Calculated properties

Calculations on La3TiO6 [P-62m, hexagonal] with WC yield a DOS within ~0.2 eV of EF of 0.444 states/eV per atom, a spin polarization near the Fermi level of 75.93 % and a highest spin magnetic moment among all atomic sites of 0.466 Bohr magnetons. With DFT (PBE), we obtain for Fe3SnSi [R3m] (+2% biaxial strain in the (0001) plane, other dimensions held) a DOS within ~0.2 eV of EF of 0.612 states/eV per atom, a spin polarization near the Fermi level of 0.38 %, a highest spin magnetic moment among all atomic sites of 2.076 Bohr magnetons and a mean in-plane stress σ∥ (positive = tensile) of 5.979 GPa. With r²SCAN+rVV10, we obtain for Ge2SiC [P3m1, trigonal] a DOS within ~0.2 eV of EF of 0.374 states/eV per atom and a Fermi velocity averaged over the Fermi surface of 6.849 10⁵ m/s. Calculations on CuInTe2 [R3m, rhombohedral] with DFT (PBE) yield a DOS within ~0.2 eV of EF of 0.149 states/eV per atom. Calculations on Cs2WCl6 [Fm-3m, cubic] (on the lattice of Rb2WCl6) with DFT (PBEsol) yield a DOS within ~0.2 eV of EF of 1.173 states/eV per atom, an isotropic shear modulus μ (Hill approximation) of 9.77 GPa, a Young's modulus (Voigt–Reuss–Hill average) of 25.42 GPa, a C11 of 30.58 GPa, a C12 of 16.74 GPa and a C44 of 12.30 GPa. With DFT-LDA, we obtain for CoCuAl5 [Cm] (+1% biaxial strain in the (010) plane) a DOS within ~0.2 eV of EF of 0.448 states/eV per atom. With DFT-LDA, we obtain for BaZrGe2 [Pmn21, orthorhombic] (+1% uniaxial strain along [010]) a DOS within ~0.2 eV of EF of 0.607 states/eV per atom, a ΔE vs. the undeformed cell of 0.619 meV/atom and a uniaxial tensile stress (negative in compression) of 0.946 GPa. Calculations on Cu [Fm-3m, cubic] with r2SCAN meta-GGA yield a DOS within ~0.2 eV of EF of 0.285 states/eV per atom, a Fermi velocity averaged over the Fermi surface of 11.40 10⁵ m/s, an isotropic shear modulus μ (Hill approximation) of 58.07 GPa, a Young's modulus (Voigt–Reuss–Hill average) of 155.8 GPa, a C11 of 202.6 GPa and a C12 of 144.8 GPa. When it is measured, the shear modulus is 45.5 GPa (polycrystal, 293 K), the Young's modulus is 129.8 GPa (isotropic), the C11 is 169 GPa (cubic, 298 K) and the C12 is 121.4 GPa (single crystal, 300 K).